Computed values

Crystal	Symmetry	System	Method	Remark	Result	lab value
hexagonal NiPd<sub>5</sub>	P-62m, no. 189	-	WC	-	computed bandgap 0.00 eV	-
tetragonal Ti<sub>2</sub>Pd	P4/nmm, no. 129	-	PET-OMAD-S (machine-learned potential)	-	formation enthalpy -0.34 eV/atom	-
trigonal TaTiSi<sub>2</sub>C<sub>4</sub>	P3m1, no. 156	-	PBEsol	without LO-TO splitting	ω<sub>max</sub>(Γ) 822 1/cm	-
rhombohedral Y<sub>3</sub>N<sub>2</sub>	R-3m, no. 166	-	r2SCAN	-	cell volume per atom 18.5 Å3/atom	-
Sc4SbGaN2	P-6m2	-	PET-OMat-S (machine-learned potential)	-	cell volume per atom 16.5 Å3/atom	-
hexagonal tin arsenide (SnAs)	P6<sub>3</sub>/mmc, no. 194	on the lattice of AlAs	HSE06	-	computed bandgap 0.00 eV	-
rhombohedral Ba<sub>4</sub>N<sub>2</sub>FI	R-3m, no. 166	-	HSE06	-	cell volume per atom 27.2 Å3/atom	-
tetragonal CaRhGa<sub>3</sub>	I4mm, no. 107	-	r2SCAN	-	DOS within ~0.2 eV of E<sub>F</sub> 0.479 states/eV per atom; direction-averaged ω<sub>p</sub> 5.765 eV; Drude ħω_p (ab-plane component) 5.955 eV; intraband plasma frequency ω<sub>p</sub> (E ∥ c) 5.367 eV; mean ρ<sub>0</sub> × λ over crystal directions 10.76 10⁻¹⁶ Ω m²; bulk resistivity × MFP, basal plane 10.19 10⁻¹⁶ Ω m²	-
trigonal arsenic(III) selenide (As<sub>2</sub>Se<sub>3</sub>)	P-3m1, no. 164	-	LDA	-	cell volume per atom 22.2 Å3/atom	As2Se3 (P21/c): volume = 25.62 Å³/atom (diffraction)
cristobalite-type BAsO4	I-4	+2.4% biaxial strain in the (110) plane	rSCAN	-	computed bandgap 5.23 eV	-
trigonal HfSeTe	P-3m1, no. 164	-	r2SCAN+D3(BJ)	without LO-TO splitting	ω<sub>max</sub>(Γ) 215 1/cm	-
trigonal CsYHgF<sub>6</sub>	P312, no. 149	-1% uniaxial strain along [0001]	LDA	-	computed direct band gap 3.435 eV	-